Simulation summary

In experiments on LaBi (Fm-3m), the formation enthalpy is -53 kcal/mol (NaCl type). Calculations on rock salt lanthanum bismuthide with the RPA on formation and cohesion (on PBEsol's orbitals) yield an E_f (RPA) of -1.17 eV per atom.
Calculations on trigonal thallium selenite (P-3m1) with r2SCAN meta-GGA yield a cell volume per atom of 20.9 Å³/atom.
Calculations on monoclinic Cd4SbI5 (Cm) with r2SCAN meta-GGA yield a volumetric mass density of 4.71 g/cm³, an energy above the lowest-energy combination of other phases of 2 meV per atom and an E_coh per atom of 1.89 eV per atom.
Calculations on Th3O4S2 (Pnma) with r²SCAN+rVV10 yield a magnetization M of 0.00 Bohr magnetons per atom.
Calculations on tetragonal Ba2TlO (I4/mcm) with DFT (PBE) yield a volumetric mass density of 5.67 g/cm³, an energy above the lowest-energy combination of other phases of -2 meV per atom, an E_coh per atom of 3.70 eV per atom and a Fermi-level density of states of 0.57 per eV per atom.
Calculations on orthorhombic AgHgSI (Pmc21) with r²SCAN+rVV10 yield a ΔHf of -0.26 eV per atom.
Calculations on orthorhombic SrCaSc2O5 (Cmcm) with DFT (PBE) yield a volumetric mass density of 4.15 g/cm³, an energy above the lowest-energy combination of other phases of 28 meV per atom and an E_coh per atom of 6.26 eV per atom.
With r2SCAN meta-GGA, we obtain for tetragonal SrCa2SnS4 (P4/mmm) a volumetric mass density of 3.49 g/cm³ and an E_coh per atom of 4.56 eV per atom.
Calculations on Rb4Au7Sn2 (R-3m) with r2SCAN meta-GGA yield a magnetization M of 0.00 Bohr magnetons per atom.
Calculations on orthorhombic vanadium diiodide (Pbcn) with r²SCAN+U+rVV10 yield a computed bandgap of 2.14 eV.
With r2SCAN meta-GGA, we obtain for monoclinic Rb(HF)F·H2O (Cc) a cell volume per atom of 12.5 Å³/atom.
In the lab, Pb3V2O8 (R-3m) shows a volume of 16.27 Å³/atom (diffraction). Calculations on alpha-lead orthovanadate with r2SCAN meta-GGA yield a cell volume per atom of 15.3 Å³/atom.
Calculations on Li2CrHO2 (Imm2) with r2SCAN meta-GGA yield a magnetization M of 0.00 Bohr magnetons per atom.
Calculations on orthorhombic ZrIBr2 (Pmmn) with r²SCAN+rVV10 yield a ΔHf of -1.42 eV per atom.
With r²SCAN+rVV10, we obtain for tetragonal RbOs2P2 (I4/mmm) a volumetric mass density of 8.38 g/cm³, an energy above the lowest-energy combination of other phases of -17 meV per atom, an E_coh per atom of 5.45 eV per atom and a Fermi-level density of states of 0.42 per eV per atom.
Experimentally, MnV2O6 (C2/m) has a volume of 11.39 Å³/atom (diffraction). Calculations on MnV2O6 (I4/mmm) with r²SCAN+U yield a cell volume per atom of 28.5 Å³/atom.
With r2SCAN meta-GGA, we obtain for monoclinic Sr2MnMoO6 a computed direct gap Eg^dir of 0.61 eV.
Calculations on cubic potassium oxide (Fd-3m) with HSE06 hybrid DFT yield a magnetization M of 0.00 Bohr magnetons per atom.
Calculations on K2AuBi (Cmcm) with HSE06 hybrid DFT yield a magnetization M of 0.00 Bohr magnetons per atom.
With r2SCAN meta-GGA, we obtain for rhombohedral Mo3Ru2B2C2 (R3m) a volumetric mass density of 9.03 g/cm³, an energy above the lowest-energy combination of other phases of 153 meV per atom, an E_coh per atom of 6.46 eV per atom and a Fermi-level density of states of 0.38 per eV per atom.
Calculations on tetragonal Pd2GeS4 (P4/nmm) with r²SCAN+rVV10 yield a volumetric mass density of 4.49 g/cm³ and an E_coh per atom of 3.91 eV per atom.
With r2SCAN meta-GGA, we obtain for NbGeSb (P4/nmm) a shear modulus of 91.6 GPa and a Young's modulus of elasticity of 223 GPa.
Calculations on rhombohedral Ni3Cu (R-3m) (double counting: fixed, kelvin: 600) with PBEsol+DMFT at 600 K with a fixed double counting, paramagnetic yield a DMFT gap in the paramagnetic phase of 0.0 eV, a m*/m_band (DMFT) of 2.2, a Sommerfeld constant per formula unit calculated within DMFT of 71.7 mJ/(mol K²), a largest long-lived local moment of the paramagnet along a single axis from dynamical mean-field theory of 0.3 Bohr magnetons and a largest DMFT instantaneous on-site magnetic moment (z component) of 1.04 Bohr magnetons.
With r2SCAN meta-GGA, we obtain for SrLuAlO4 (I4mm) a volumetric mass density of 7.22 g/cm³, an energy above the lowest-energy combination of other phases of 86 meV per atom and an E_coh per atom of 6.39 eV per atom.
Calculations on rhombohedral LiAg4As2 (R-3m) with r2SCAN meta-GGA yield a cell volume per atom of 18.3 Å³/atom.
With r²SCAN+U, we obtain for CaFeO3 (P-1) a cell volume per atom of 12.0 Å³/atom.
With r²SCAN+rVV10, we obtain for orthorhombic copper silver selenide (P212121) a bulk modulus of 55 GPa.
With r2SCAN meta-GGA, we obtain for monoclinic MgSi(PO4)2 (C2) (NM calculation) a cell volume per atom of 14.0 Å³/atom.
Calculations on YCd(CO3)2 (R-3) with r2SCAN meta-GGA yield a ΔHf of -1.90 eV per atom.
With r2SCAN meta-GGA, we obtain for rhombohedral Li2Tl (R-3m) a ΔHf of -0.16 eV per atom.
Calculations on TlAuTe (P63/mmc) (no spin) with r2SCAN meta-GGA yield a ΔHf of -0.23 eV per atom.
Calculations on KInTe2 (I4/mcm) with r2SCAN meta-GGA yield a magnetization M of 0.00 Bohr magnetons per atom.